DFT results

Calculations on orthorhombic IrYLu₂ in Pnma, no. 62 with r²SCAN yield a Bader charge on Ir of -3.13 e. With the RPA on formation and cohesion (on PBE's orbitals), we obtain for CsCl-type IrSc a formation energy in the random phase approximation of -1.07 eV/atom and a RPA cohesive energy of 6.39 eV/atom. When it is measured, the formation enthalpy is -180 kJ/mol (give or take 0.031, by direct synthesis calorimetry). Calculations on tetragonal cesium hexabromobismuthate(III) (Cs₃BiBr₆) in I4/m, no. 87 with DD-RSH-CAM with spin-orbit coupling yield a calculated energy band gap of 4.79 eV. Calculations on trigonal MnNiTeO₆ in P312, no. 149 with GGA-PBE yield a ρ of 5.78 g cm⁻³, an E_compound − E_competing phases of 34 meV per atom and a cohesive energy of 4.41 eV/atom. Calculations on rhombohedral SnSb₃ in R-3m, no. 166 with r²SCAN yield a net magnetic moment μ of 0.00 μB/atom. With GGA-PBE, we obtain for orthorhombic AlNiSc in Cmcm, no. 63 a shear modulus G of 60 GPa and a Young's modulus of 153 GPa. With r2SCAN+U, we obtain for rhombohedral Ni₂BO₆Br in R3, no. 146 a site magnetic moment (max.) of 1.71 μB, a saturation magnetization of 0.00 T and a lowest energy among non-FM spin configurations, referenced to FM of -16 meV per magnetic atom. Calculations on monoclinic TlTeF₅ in Pm, no. 6 with GGA-PBEsol yield a calculated minimum vertical gap between the valence and conduction bands of 5.15 eV. Calculations on MgNiGe2O6 in C2/c with PBEsol+DMFT at 600 K yield a relative spectral weight of the magnetic ions at the poorer edge of that gap of 0.0 %. Calculations on Li4Pt3O8 in R-3m (compare: mixture) with LDA against the same mixture yield a ΔE_LDA vs. competing-phase mixture of 41 meV per atom. Calculations on monoclinic Cr₅InTe₈ in C2/m, no. 12 with GGA-PBE yield a net magnetic moment μ of 0.22 μB/atom. With a fit to the RPA's screening (on r2SCAN's bands), we obtain for rhombohedral CdNa₄As₂ in R-3m, no. 166 a screening wavenumber of 1.01 Å⁻¹. Calculations on rhombohedral magnesium nitride (Mg₃N₂) in R-3c, no. 167 with GGA-PBE yield a ρ of 2.73 g cm⁻³ and a cohesive energy of 3.70 eV/atom. In the lab, Mg3N2 (Ia-3) shows a density of 2.704 g/cm³ (X-ray) and a cohesive energy of 442.96 kcal/mol (enthalpy of atomisation at 298.15 K). Calculations on TiFeP in P-62m with r²SCAN yield a K_0 of 185 GPa. With r²SCAN, we obtain for orthorhombic Mn₂Ba₂SbAs₃ in Imm2, no. 44 a net magnetic moment μ of 0.00 μB/atom. Calculations on tetragonal LiLaC₂N₄ in I4/mcm, no. 140 with r²SCAN yield a ρ of 3.75 g cm⁻³, an E_compound − E_competing phases of 27 meV per atom and a cohesive energy of 5.84 eV/atom.